Simulation summary

YInGa2N4 (space group Cm) was studied in DFT (PBE), where its a equals 10.65 Å, its b-axis length equals 3.190 Å, its lattice parameter c equals 5.814 Å, its mass per unit volume equals 6.747 g/cm³, its mean distance to the closest neighbouring atom equals 2.112 Å and its β (conventional cell) equals 96.06 °.

CoNi4Si10 (space group I4/m) was studied in r2SCAN meta-GGA, where its a equals 8.453 Å, its lattice parameter c equals 5.358 Å, its mass per unit volume equals 4.983 g/cm³, its mean distance to the closest neighbouring atom equals 2.306 Å, its shortest Si nearest-neighbour distance equals 2.303 Å and its first-shell Si bond distance (max.) equals 2.325 Å.

Within DFT (PBEsol), CoPdNi2Ge4 (space group Pm) (-1.2% biaxial strain parallel to (001)) is found to have an a of 5.352 Å, a b-axis length of 3.370 Å, a lattice parameter c of 6.005 Å, a mass per unit volume of 8.789 g/cm³, a mean distance to the closest neighbouring atom of 2.343 Å and a shortest Ge nearest-neighbour distance of 2.272 Å.

HfZrO4 (HZO) (space group P2_1) (+1.6% biaxial strain parallel to (100)) was studied in DFT (PBE), where its a equals 5.105 Å, its b-axis length equals 5.301 Å, its lattice parameter c equals 5.437 Å, its mass per unit volume equals 7.639 g/cm³, its mean distance to the closest neighbouring atom equals 2.094 Å and its shortest Hf nearest-neighbour distance equals 2.051 Å.

Within DFT (PBE), CoNiSi4 (space group R-3m) (uniaxially strained by -1.6% along [0001]) is found to have an a of 3.818 Å, a lattice parameter c of 36.81 Å, a mass per unit volume of 4.931 g/cm³, a mean distance to the closest neighbouring atom of 2.291 Å, a shortest Co nearest-neighbour distance of 2.246 Å and a first-shell Co bond distance (max.) of 2.339 Å.

GePb3C3Sn (space group Pmm2) was studied in r2SCAN meta-GGA, where its a equals 3.788 Å, its b-axis length equals 7.923 Å, its lattice parameter c equals 5.522 Å, its mass per unit volume equals 8.506 g/cm³, its mean distance to the closest neighbouring atom equals 2.330 Å and its shortest Sn nearest-neighbour distance equals 2.238 Å.

Within DFT (PBEsol), CoPdPt2Ge2Si2 (space group I4mm) (+0.5% biaxial strain parallel to (001)) is found to have an a of 4.800 Å, a lattice parameter c of 9.873 Å, a mass per unit volume of 11.05 g/cm³, a mean distance to the closest neighbouring atom of 2.408 Å, a shortest Co nearest-neighbour distance of 2.282 Å and a first-shell Co bond distance (max.) of 2.519 Å.

Eu3Co6Ga2 (space group Im-3m) was studied in PBE+U, where its a equals 9.084 Å.

L12 ScPd3 was studied in DFT (PBEsol), where its a equals 3.944 Å, its mass per unit volume equals 9.858 g/cm³ and its mean distance to the closest neighbouring atom equals 2.789 Å. In the lab, it shows a = 3.969 Å (diffraction).

Sn2GeSi5 (space group Cmm2) was studied in r2SCAN meta-GGA, where its a equals 8.088 Å, its b-axis length equals 8.110 Å, its lattice parameter c equals 5.782 Å, its mass per unit volume equals 3.945 g/cm³ and its mean distance to the closest neighbouring atom equals 2.445 Å.

Within r2SCAN meta-GGA, SrCaSn2O6 (space group Imm2) is found to have an a of 5.696 Å, a b-axis length of 7.989 Å, a lattice parameter c of 5.702 Å, a mass per unit volume of 5.902 g/cm³ and a mean distance to the closest neighbouring atom of 2.128 Å.

Within DFT (PBE), Sn3GeSi2N8 (space group Pm) (+2% biaxial strain in the (001) plane) is found to have an a of 8.501 Å, a b-axis length of 3.271 Å, a lattice parameter c of 8.376 Å, a mass per unit volume of 4.940 g/cm³, a mean distance to the closest neighbouring atom of 1.860 Å and a shortest Si nearest-neighbour distance of 1.747 Å.

NaCl-type cerium nitride was studied in DFT (PBEsol), where its a equals 4.988 Å, its mass per unit volume equals 8.247 g/cm³ and its mean distance to the closest neighbouring atom equals 2.494 Å. In the lab, CeN (Fm-3m) shows a = 5.02 Å (NaCl type) and a density of 7.89 g/cm³.

Within r2SCAN meta-GGA, Cu2PdSn (space group P2_1/m) is found to have an a of 4.799 Å, a b-axis length of 4.450 Å, a lattice parameter c of 5.535 Å, a mass per unit volume of 9.899 g/cm³, a mean distance to the closest neighbouring atom of 2.621 Å and a β (conventional cell) of 91.27 °.

Within r2SCAN meta-GGA, Mg2Cu (space group P6_222) (uniaxially strained by -2% along [1-100]) is found to have an a of 5.151 Å, a lattice parameter c of 13.55 Å, a mass per unit volume of 3.540 g/cm³, a mean distance to the closest neighbouring atom of 2.660 Å, a shortest Cu nearest-neighbour distance of 2.576 Å and a first-shell Cu bond distance (max.) of 2.731 Å.

Within DFT (PBEsol), SrTi2ZrO6 (space group P4/mmm) (at 4 GPa) is found to have an a of 3.833 Å, a lattice parameter c of 7.604 Å, a mass per unit volume of 5.509 g/cm³, a mean distance to the closest neighbouring atom of 2.048 Å, a shortest Sr nearest-neighbour distance of 2.710 Å and a first-shell Sr bond distance (max.) of 2.843 Å.